Computed values

1. tetracobalt nitride (Co4N) (Pm-3m): DFT-PBE electronic density of states near the Fermi level (within about 0.2 eV) 1.329 states/eV per atom, spin polarization ratio near the Fermi energy -81.02 %, maximum atom-resolved spin moment 1.946 μ_B [experiment: Co4N (Pm-3m): ordered moment = 1.75 μB (film, for Co, 17 K, polarised neutron reflectivity at 0.5 T)]
2. Ba2TiTaO6 (P4/mmm): MS2 electronic density of states near the Fermi level (within about 0.2 eV) 0.233 states/eV per atom